Computed values

Q: What does r2SCAN give for ordered Cs0.5K0.5O [P-62m, No. 189]?
A: The mean atomic volume is 21.4 Å³/atom.

Q: What does HSEsol give for sodium silver tin selenide (NaAgSnSe2) [P4/nmm, No. 129]?
A: The mean atomic volume is 23.4 Å³/atom.

Q: What does r2SCAN give for thallium strontium nickel oxide (TlSr2NiO5) [P4/mmm, No. 123]?
A: The mean atomic volume is 13.4 Å³/atom.

Q: What does r2SCAN give for barium calcium aluminum fluoride (BaCaAlF7) [C2/m, No. 12]?
A: The mean atomic volume is 13.5 Å³/atom.
Measurements on BaCaAlF7 (P2/c) find a volume of 13.59 Å³/atom (293 K, diffraction).

Q: What does r2SCAN give for Rb5IO6 [C2/m, No. 12]?
A: The mean atomic volume is 19.7 Å³/atom.

Task: estimate the r²SCAN+rVV10 result for NaMn2AsTe [I4mm].
Answer: mean atomic volume 24.1 Å³/atom

Q: What does r²SCAN+rVV10 give for HgB2O3F2 [P31m, No. 157]?
A: The mean atomic volume is 9.4 Å³/atom.

Q: What does r2SCAN give for nickel gallium sulfide (Ni2Ga2S5) [P-3m1, No. 164]?
A: The mean atomic volume is 18.6 Å³/atom.